First-principles data

Q: What does PBE+D3(BJ) give for Al4N3P (P-6m2)?
A: The volume is 17.2 Å³ per atom.

Task: estimate the PBEsol result for Ni2PCl (P3m1).
Answer: volume 14.7 Å³ per atom

Task: estimate the LDA result for Ca6SnGeO2 (P4/mmm) (-1.2% biaxial strain in the (001) plane).
Answer: volume 20.2 Å³ per atom

Q: What does rev-vdW-DF2 give for gamma-GeTe?
A: The volume is 26.8 Å³ per atom.
Measurements on GeTe (Fm-3m) find a volume of 27.27 Å³/atom (diffraction).

Q: What does LDA give for La2LuAlO6 (C2/m) (-1.6% uniaxial strain along [001])?
A: The volume is 12.2 Å³ per atom.

Task: estimate the PBEsol result for CuAu-ordered GaAlAs2 (P-4m2).
Answer: volume 22.8 Å³ per atom

Task: estimate the PBEsol result for CoCu3 (Pmmm) (+3% biaxial strain in the (001) plane).
Answer: volume 11.5 Å³ per atom

Task: estimate the PBEsol result for Cu2GaAlTe4 (I-4) (+1% biaxial strain in the (001) plane).
Answer: volume 27.1 Å³ per atom

Q: What does PBE give for FePO4-II (biaxial ε∥ = +1%, (001) plane)?
A: The volume is 11.4 Å³ per atom.
Experiment gives unstrained FePO4 (P3121) a volume of 13.66 Å³/atom (293 K, diffraction).

Q: What does MACE-MPA-0+D3(BJ) (machine-learned potential) give for ZrHfO4 (P21/c) (uniaxial strain ε = -2.25% along [001])?
A: The volume is 12.8 Å³ per atom.

Q: What does PBE give for KCuPbN2 (P-4m2)?
A: The volume is 20.2 Å³ per atom.

Q: What does PET-OMat-S (machine-learned potential) give for NbWV2O8 (P2/m) (-1% uniaxial strain along [100]) (remark: doubtful: it relaxed to a cell whose proportions differ from the given one's by over 8%)?
A: The volume is 11.5 Å³ per atom.

Task: estimate the GFN1-xTB (tight binding) result for SiC (C2/c).
Answer: volume 11.6 Å³ per atom
Experiment gives SiC (R3m) a volume of 10.33 Å³/atom (diffraction).

Q: What does PBEsol give for Ni2GaAs (Pmc21) (biaxial ε∥ = -1%, (001) plane)?
A: The volume is 13.1 Å³ per atom.

Task: estimate the GFN1-xTB (tight binding) result for W2Mo2SSe7 (P3m1) (remark: doubtful: it relaxed to a cell whose proportions differ from the given one's by over 8%).
Answer: volume 19.0 Å³ per atom

Task: estimate the MACE-MPA-0 (machine-learned potential) result for H3AlO3 (P212121) (-2% biaxial strain in the (001) plane).
Answer: volume 6.7 Å³ per atom
As measured, unstrained H3AlO3 (P21/c) has a volume of 7.54 Å³/atom (diffraction).

Task: estimate the MACE-MPA-0 (machine-learned potential) result for InCuO (P4322) (at 4.5 GPa).
Answer: volume 16.4 Å³ per atom

Task: estimate the PBEsol result for Y5Pb3 (P63/mcm).
Answer: volume 28.3 Å³ per atom

Q: What does rev-vdW-DF2 give for beta-SnSe (Cmcm) (-1.5% biaxial strain in the (010) plane)?
A: The volume is 26.2 Å³ per atom.
In the lab, unstrained SnSe (Fm-3m) shows a volume of 27.27 Å³/atom (diffraction).

Q: What does r2SCAN give for Lu2O3 (R3m)?
A: The volume is 14.2 Å³ per atom.
Measurements on Lu2O3 (I213) find a volume of 13.94 Å³/atom (diffraction).

Q: What does r2SCAN give for HfCo2 (Fd-3m) (at p = 9 GPa)?
A: The volume is 12.5 Å³ per atom.
Measurements on HfCo2 (Fd-3m) at ambient pressure find a volume of 13.68 Å³/atom (diffraction).

Q: What does r2SCAN give for YAlTaNbO8 (P2)?
A: The volume is 11.5 Å³ per atom.

Q: What does GFN1-xTB (tight binding) give for PtNi3Si4 (Pm) (biaxial ε∥ = +0.75%, (001) plane) (remark: doubtful: it relaxed to a cell whose proportions differ from the given one's by over 8%)?
A: The volume is 14.6 Å³ per atom.

Q: What does r2SCAN give for CoNi3Si2 (Pmc21)?
A: The volume is 10.6 Å³ per atom.